Calculations on ErAgSn (P6<sub>3</sub>mc) with r2SCAN yield a volume of 23 Å³ per atom.

With r2SCAN, we obtain for ScVO<sub>4</sub> (P2/c) a volume of 10 Å³ per atom. In the lab, ScVO4 (I41/amd) shows a volume of 11.79 Å³/atom (296 K, diffraction).

With r²SCAN+rVV10, we obtain for La4GaTe2Se (P2/m) a volume of 32 Å³ per atom.

With r²SCAN+rVV10, we obtain for C<sub>8</sub>H<sub>9</sub>NO<sub>3</sub> (P2<sub>1</sub>) a volume of 9 Å³ per atom. Experiment gives C8H9NO3 (P21) a volume of 9.57 Å³/atom (193 K, diffraction).

Calculations on Sr<sub>2</sub>Pd<sub>3</sub>Ga<sub>2</sub> (C2/m) with r2SCAN yield a volume of 22 Å³ per atom.

With r2SCAN, we obtain for CaPt<sub>5</sub>Sb (R-3) a volume of 18 Å³ per atom.

Calculations on CaCeN2 (I41/amd) with r2SCAN yield a volume of 16 Å³ per atom.

Calculations on KNpSnBr<sub>6</sub> (P-31c) with r²SCAN+rVV10 yield a volume of 37 Å³ per atom.

Calculations on EuSi (Cmcm) with r2SCAN yield a volume of 25 Å³ per atom.

Calculations on K3TlPu2S6 (C2/m) with r²SCAN+rVV10 yield a volume of 27 Å³ per atom.

With r2SCAN, we obtain for Ca<sub>3</sub>CuZn<sub>2</sub> (Pnma) a volume of 26 Å³ per atom.

Calculations on PrZn (Pm-3m) with r2SCAN yield a volume of 25 Å³ per atom. When it is measured, the volume is 25.00 Å³/atom (diffraction).